Q: What does r²SCAN give for praseodymium boride (Pr<sub>2</sub>B<sub>5</sub>) (space group No. 15)?
A: The mass density is 5.71 g/cc, the energy relative to competing phases is -6 meV per atom and the density of states at the Fermi level is 0.24 per eV per atom.

Task: estimate the r²SCAN result for scandium sulfide (ScS<sub>2</sub>) (space group No. 71).
Answer: volume 19.4 Å³ per atom

Task: estimate the r²SCAN result for the (51-1) face of Mg<sub>2</sub>Ag<sub>5</sub> intermetallic (space group No. 15).
Answer: surface formation energy 0.96 J m⁻²

Q: What does LDA give for zirconium copper antimonide (Zr<sub>2</sub>CuSb<sub>3</sub>) (space group No. 115) (compare: mixture)?
A: The volume in the local-density approximation is 20.90 Å³ per atom and the energy of formation ΔE<sub>f</sub> (DFT-LDA) is -0.522 eV/atom.
In experiments on Zr2CuSb3 (P-4m2), the volume is 22.51 Å³/atom (diffraction).

Task: estimate the r2SCAN0 result for yttrium gold antimonide (Y<sub>3</sub>Au<sub>3</sub>Sb<sub>4</sub>) (space group No. 220).
Answer: magnetization M 0.00 Bohr magnetons per atom

Q: What does r²SCAN give for BaRhIn<sub>2</sub> intermetallic (space group No. 63)?
A: The ΔH<sub>f</sub> is -0.59 eV/atom.

Task: estimate the PBEsol result for Lu<sub>2</sub>NS (space group No. 194).
Answer: logarithmic average phonon frequency ω<sub>log</sub> 24.0 meV, clean-limit London penetration depth 54 nm, clean-limit coherence length 4621 nm and product λ⟨ω²⟩ of EPC constant and mean square phonon frequency 374 meV²

Q: What does Boltzmann equation in the hybrid HSE06 give for Ca2Al2O5 (space group Ima2)?
A: The coherence fraction κ<sub>C</sub>/κ<sub>L</sub> at 300 K (HSE06, BTE) is 18.34 %, the ratio of maximum to minimum directional lattice thermal conductivity at 300 K from the Boltzmann transport equation with HSE06 is 1.32, the lattice thermal conductivity along the least conductive direction at 300 K (BTE, HSE06) is 4.26 W m-1 K-1, the average fractional linewidth Γ/ω at T = 300 K from the HSE06 phonon BTE is 3.65 % and the directionally averaged HSE06 κ<sub>L</sub> at 300 K is 4.92 W m-1 K-1.